Task: estimate the GGA-PBEsol result for NbW4Si3C8 (space group P3m1).
Answer: calculated band gap 0.00 eV

Q: What does PET-MAD-S 1.6 (machine-learned potential) give for KAuCdS2 (space group P2/c, monoclinic) (lattice fixed to that of KAuCdSe2)?
A: The bulk modulus K is 14 GPa.

Q: What does HSE give for MnIn2SnO6 (space group R3, rhombohedral) (under biaxial strain of +1.5% in the (10-10) plane)?
A: The calculated band gap is 1.38 eV.

Task: estimate the PBEsol+DMFT result for Co2GaGe (space group Fm-3m, cubic) (lattice fixed to that of Co2AlGe).
Answer: largest long-lived d-shell local moment in the paramagnetic state 0.333 μ_B, largest instantaneous d-shell moment m_inst 1.363 μ_B and quasiparticle mass renormalisation 1.629

Q: What does GGA-PBEsol give for YAuO2 (space group P63/mmc, hexagonal) (under biaxial strain of -0.5% in the (0001) plane)?
A: The lowest zone-centre optic mode frequency (negative when imaginary) is 25.26 cm⁻¹, the n_∞ (orientational average) is 2.396 and the birefringence Δn (n_e − n_o) is -0.142.

In the lab, C3H3BrO2 (Cmc21) at ambient pressure shows a volume of 12.01 Å³/atom (100 K, diffraction).
Q: What does HSE06+D3 give for C3H3BrO2 (space group Cmc21) (at 3 GPa)?
A: The average volume per atom is 10.5 A^3/atom.

Task: estimate the MACE-MPA-0 (machine-learned potential) result for In3ScO6 (space group R-3) (on the lattice of Y3ScO6).
Answer: Voigt–Reuss–Hill shear modulus 46.58 GPa, E_Hill 119.7 GPa, elastic modulus C11 162.0 GPa, elastic modulus C12 66.87 GPa, elastic modulus C13 63.11 GPa and elastic modulus C33 130.3 GPa

In the lab, Al0.8Ga0.2Sb (alloy, F-43m) shows a band gap of 1.49 eV (300 K, cast ingot, p-type 8.6e17 to 2.8e18 cm-3, optical).
Q: What does HSE give for ordered Al0.8Ga0.2Sb (space group I-4, tetragonal)?
A: The calculated band gap is 1.68 eV.